TiTaCu2Ge4 (space group P4mm) was studied in DFT (r2SCAN), where its lattice parameter along the a axis equals 3.662 Å, its c-axis length equals 8.904 Å, its density equals 8.988 g/cm3 and its average nearest-neighbor distance equals 2.552 Å.
Al2BPAs2 (space group No. 156) (pressurized to 12 GPa) was studied in DFT (r2SCAN), where its lattice parameter along the a axis equals 3.600 Å, its c-axis length equals 9.156 Å, its density equals 3.969 g/cm3, its average nearest-neighbor distance equals 2.181 Å, its distance from phosphorus to the closest atom in its first coordination shell equals 2.150 Å and its maximum first-shell P–neighbour separation r_max equals 2.286 Å.
BaRh3B2 (space group No. 191) ((0001) biaxial strain, ε = +1%) was studied in DFT (r2SCAN), where its lattice parameter along the a axis equals 5.800 Å, its c-axis length equals 2.944 Å, its density equals 9.055 g/cm3, its average nearest-neighbor distance equals 2.348 Å, its distance from rhodium to the closest atom in its first coordination shell equals 2.229 Å and its maximum first-shell Rh–neighbour separation r_max equals 2.229 Å.
Within hybrid DFT (HSE06), CdZn4SeTe4 (space group No. 160) ((10-10) biaxial strain, ε = -1.2%) is found to have a lattice parameter along the a axis of 4.358 Å, a c-axis length of 52.75 Å, a density of 5.593 g/cm3, an average nearest-neighbor distance of 2.607 Å, a distance from selenium to the closest atom in its first coordination shell of 2.456 Å and a maximum first-shell Se–neighbour separation r_max of 2.607 Å.
Within hybrid DFT (HSE06), AgCuGa2O4 (space group No. 187) is found to have a lattice parameter along the a axis of 2.989 Å, a c-axis length of 11.90 Å, a density of 6.761 g/cm3, an average nearest-neighbor distance of 1.954 Å, a distance from gallium to the closest atom in its first coordination shell of 1.994 Å and a maximum first-shell Ga–neighbour separation r_max of 1.995 Å.
Within DFT (r2SCAN), Li3H3I2ClBr3 (space group No. 8) ((001) biaxial strain, ε = +0.5%) is found to have a lattice parameter along the a axis of 7.315 Å, a unit-cell parameter b of 12.83 Å, a c-axis length of 7.554 Å, a density of 2.932 g/cm3, an average nearest-neighbor distance of 2.002 Å and a distance from bromine to the closest atom in its first coordination shell of 2.418 Å.
Within DFT (r2SCAN), ZrV5Ga2N2 (space group No. 38) is found to have a lattice parameter along the a axis of 8.307 Å, a unit-cell parameter b of 2.977 Å, a c-axis length of 10.17 Å, a density of 6.780 g/cm3 and an average nearest-neighbor distance of 2.144 Å.
InGaS3 (space group No. 36) ((010) biaxial strain, ε = +1.5%) was studied in r²SCAN+D3(BJ), where its lattice parameter along the a axis equals 3.819 Å, its unit-cell parameter b equals 19.00 Å, its c-axis length equals 6.247 Å, its density equals 4.113 g/cm3, its average nearest-neighbor distance equals 2.340 Å and its distance from gallium to the closest atom in its first coordination shell equals 2.244 Å. As measured, InGaS3 (Cmc21) has a = 3.811, b = 19.06, c = 6.194 Å (on the paper's own axes).